First-principles data

Formula, Space group, Case, Functional, Remark, Result, measured
cobalt titanium sulfide (CoTi4S8), "C2/m, #12", -, r²SCAN, -, maximum on-site magnetic moment 1.82 μ_B; saturation magnetization 0.08 T; abs((N_↑ − N_↓)/(N_↑ + N_↓)) at E_F 28 %; E(lowest non-FM order) − E(FM) 7 meV per magnetic atom, -
BaAu4Ge4, I4/m, no spin, r²SCAN, -, formation energy -0.2 eV atom⁻¹, -
VSb, Cmcm, -, PBEsol, -, volume per atom 20 A^3/atom, -
samarium disulfide, "P2_1/c, #14", -, r2SCAN+rVV10, 4f moments left out, net spin moment 0.0 μ_B/atom, -
nickel gallium germanide (Ni6GaGe2), "P-62m, #189", -, r²SCAN, -, incompressibility 189 GPa, -
BeSiO3, "Ibca, #73", -, G0W0 from r2SCAN, -, "computed E_g,dir − E_g (G0W0, no excitonic effects) 0.00 eV", -
potassium permanganate, "I4_1/a, #88", -, r²SCAN, -, formation energy -1.6 eV atom⁻¹, "KMnO4 (Pnma): formation enthalpy -837.2 kJ/mol, or -1.446 eV/atom (298.15 K)"
suredaite (PbSnS3), -, -, r²SCAN, -, computed E_gap 1.3 eV, band gap 1.05 eV (orthorhombic)
ordered Ta0.5Nb0.5B, "Pmmn, #59", -, PBE, -, net spin moment 0.0 μ_B/atom, -
Eu2TaO2N2, "I4/mmm, #139", -, r2SCAN+rVV10, -, volumetric mass density 9.13 g cm⁻³; signed distance to the hull of all other phases (positive above) 31 meV/atom; cohesive energy per atom 6.43 eV atom⁻¹; electronic density of states at the Fermi level N(E_F) 1.04 per eV per atom, -
Na4HgBi2, R-3m, -, PBE, -, volumetric mass density 4.57 g cm⁻³; cohesive energy per atom 1.67 eV atom⁻¹; electronic density of states at the Fermi level N(E_F) 0.01 per eV per atom, -
Sc5InAl2O12, P1, -, r²SCAN, -, volume per atom 11 A^3/atom, -
manganese iron silicide (MnFe3Si2), "P-3m1, #164", -, r²SCAN, -, maximum on-site magnetic moment 2.75 μ_B; saturation magnetization 0.56 T; abs((N_↑ − N_↓)/(N_↑ + N_↓)) at E_F 74 %; E(lowest non-FM order) − E(FM) 4 meV per magnetic atom, -
Ruddlesden–Popper antiperovskite Li7O2Br3, -, -, HSE06, -, computed lowest direct bandgap 6.23 eV, -
U2Os3Si, P63/mmc, -, r²SCAN, -, volume per atom 17 A^3/atom, -
NaSi2BO6, "C2, #5", -, DD-r2SCANH, -, computed E_gap 9.5 eV, -
lutetium platinum germanide (LuPtGe), "P-6m2, #187", -, r²SCAN, -, volume per atom 19 A^3/atom, -
tungsten rhenium oxide (WReO4), "P2_1, #4", -, r²SCAN, -, volumetric mass density 10.97 g cm⁻³; cohesive energy per atom 6.33 eV atom⁻¹; electronic density of states at the Fermi level N(E_F) 0.175 per eV per atom, -
lithium orthotantalate, "P2/c, #13", -, HSE06, -, computed lowest direct bandgap 6.16 eV, "Li3TaO4 (alloy, Fm-3m): smallest direct gap 4.95 eV (diffuse reflectance)"
Zr2FeAl3 intermetallic, "P6_3/mmc, #194", -, r²SCAN, -, formation energy -0.5 eV atom⁻¹, -
MnCo2Pt intermetallic, "I4/mmm, #139", -, r²SCAN, -, formation energy -0.2 eV atom⁻¹, -
perovskite RbPdF3, -, -, PBEsol, without LO-TO splitting, ω_max(Γ) 440 cm⁻¹, -
calcium mercury tungsten oxide (Ca2HgWO6), "P2_1/c, #14", -, r2SCAN+rVV10, -, formation energy -2.5 eV atom⁻¹, -
cesium copper manganese chloride (Cs2CuMnCl6), "I4/mmm, #139", -, PBE, -, net spin moment 0.4 μ_B/atom, -
rubidium cadmium indium phosphide (RbCdIn2P3), "P3m1, #156", -, r²SCAN, -, volumetric mass density 4.55 g cm⁻³; signed distance to the hull of all other phases (positive above) 12 meV/atom; cohesive energy per atom 2.80 eV atom⁻¹, -
manganese chromium fluoride (MnCrF6), "P-1, #2", -, r2SCAN+U, -, net spin moment 0.0 μ_B/atom, -
ThIrAl intermetallic, "Pnma, #62", -, PBE, -, volumetric mass density 12.01 g cm⁻³; signed distance to the hull of all other phases (positive above) 18 meV/atom; cohesive energy per atom 6.62 eV atom⁻¹; electronic density of states at the Fermi level N(E_F) 0.58 per eV per atom, -
HfRu9, Pmma, -, r²SCAN, -, volumetric mass density 12.72 g cm⁻³; signed distance to the hull of all other phases (positive above) 112 meV/atom; cohesive energy per atom 6.36 eV atom⁻¹; electronic density of states at the Fermi level N(E_F) 0.84 per eV per atom, -
strontium lutetium silver oxide (Sr6Lu17AgO32), "Pm, #6", -, HSE06, -, volume per atom 14 A^3/atom, -
Li3Tc3Ir4Pd2 intermetallic, "P-6m2, #187", -, r²SCAN, -, incompressibility 172 GPa, -
germanium tetrachloride, "P2_1/c, #14", -, r2SCAN+D4, -, volume per atom 29 A^3/atom, "volume 29.76 Å³/atom (193 K, diffraction)"
potassium calcium hafnium telluride (K2CaHfTe4), "P2/m, #10", -, PBE, -, computed E_gap 0.4 eV, -